PET-MAD-S 1.6 (machine-learned potential) predicts that AgGa3As2S2 (P-4m2) has a C44 of 29.70 GPa, a VRH Poisson's ratio of 0.310, a polycrystalline P-wave velocity of 4.482 km/s, an aggregate shear-wave velocity VS of 2.352 km/s and an elastic-constant Debye temperature TD of 278.1 K.
r²SCAN+D3(BJ)-ATM gives orthorhombic In1 O3 P1 (Cmc21, no. 36) an orientationally averaged electronic relative permittivity εr,∞ of 3.846 and a n∞ (orientational average) of 1.961.
PBEsol gives HfW4VN6 (P3m1) (remark: not the ground state; doubtful) a density of states within about 0.4 eV of the Fermi energy of 0.599 states/eV per atom.
HSE06 gives tetragonal Cd2 Ga1 Li1 S4 (I-42m, no. 121) (+3% (001) biaxial strain, out-of-plane dimension fixed) a calculated minimum vertical band gap of 2.877 eV, a strain energy per atom of 12.88 meV atom⁻¹ and a ⟨σ∥⟩ (tension positive) of 2.832 GPa.
Experimentally, YVO4 (I41/amd) has a band gap of 3.8 eV. HSE06 gives scheelite-type yttrium orthovanadate a calculated minimum vertical band gap of 4.535 eV.
vdW-DF predicts that 2H-tungsten disulfide (-0.75% (0001) biaxial strain) has a strain energy per atom of 1.764 meV atom⁻¹ and a ⟨σ∥⟩ (tension positive) of -1.922 GPa.
PET-OMat-S (machine-learned potential) gives tetragonal Ca1 Ru2 Si2 Y1 (P4mm, no. 99) (remark: without LO-TO splitting) a top zone-centre optical mode of 352 cm⁻¹.
r2SCAN gives trigonal C3 Ge4 Pb1 (P3m1, no. 156) (remark: without LO-TO splitting) a top zone-centre optical mode of 799 cm⁻¹.
HSE06 gives monoclinic Cd3 Te4 Zn1 (Cm, no. 8) an a-axis lattice constant of 16.93 Å, a b lattice parameter of 4.554 Å, a c of 7.905 Å, a volumetric mass density of 5.621 g/cm3, an average nearest-neighbor distance of 2.755 Å and an angle β between the conventional lattice vectors a and c of 117.7 °.
PBEsol predicts that tetragonal Ga1 Ge1 Mn1 (P4/nmm, no. 129) (+2.25% shear, axes [110] and [001]) (remark: without LO-TO splitting) has a top zone-centre optical mode of 278 cm⁻¹.
r2SCAN predicts that tetragonal Al1 Fe2 Si1 (P4/mmm, no. 123) (-3.6% (100) biaxial strain) has a cell volume per atom of 10.3 Å³ per atom.
SCAN+rVV10 predicts that hexagonal Cu1 Sn1 Y1 (P63mc, no. 186) has an E_f of -0.77 eV/atom.
PBEsol+SOC predicts that rhombohedral Ce1 Rb1 S2 (R-3m, no. 166) (+2.4% [1-100] uniaxial strain, lateral dimensions fixed) has a maximum spin magnetic moment on a single atom of 0.879 μB and a maximum absolute site-resolved orbital moment m_orb of 0.705 μB.
RPA@r²SCAN gives cubic C3 Ge1 Si4 (P-43m, no. 215) a formation energy referenced to the F-43m phases of SiC and SiGe of 414.3 meV atom⁻¹.
PBEsol gives tetragonal Ag2 Mg1 Se4 Sn1 (I-42m, no. 121) (remark: without LO-TO splitting) a top zone-centre optical mode of 274 cm⁻¹.
PBEsol predicts that rhombohedral Au1 O2 Sc1 (R-3m, no. 166) (remark: without LO-TO splitting) has a top zone-centre optical mode of 664 cm⁻¹.
r2SCAN predicts that orthorhombic As1 Mg1 P1 Sn1 (I212121, no. 24) (same cell size and shape as CdSnPAs) has an average nearest-neighbor distance of 2.575 Å and an average nearest-neighbor distance at the 4-coordinate Mg site of 2.605 Å.
r²SCAN+rVV10 gives Ti2ZnN MAX phase (uniaxial strain ∥ [1-100]: -2.4%) a density of states within about 0.2 eV of the Fermi energy of 0.543 states/eV per atom, a strain energy per atom of 6.993 meV atom⁻¹ and a σ_uniaxial (tensile > 0) of -6.907 GPa.
Experiment gives WP (Pnma) a volume of 14.39 Å³/atom (diffraction). r2SCAN predicts that WP (P-6m2) has a cell volume per atom of 14.5 Å³ per atom.
HSE06 predicts that monoclinic Nb2 W1 (C2/m, no. 12) has a calculated energy gap of 0.00 eV.
rVV10 gives laitakarite (Bi4Se3) (+3% (0001) biaxial strain) (remark: without LO-TO splitting) a top zone-centre optical mode of 143 cm⁻¹.
HSEsol gives CdPbSeTe (P3m1) (at 1.5 GPa) (remark: doubtful: the gap is so narrow that the bands may be crossed or inverted) a calculated energy gap of 0.14 eV.
PBEsol gives MgHfZn (I4mm) a cell volume per atom of 18.5 Å³ per atom.
PET-OMat-S (machine-learned potential) predicts that triclinic Bi1 Ge1 Mg2 P3 Si1 (P1, no. 1) has a bulk modulus K of 54 GPa.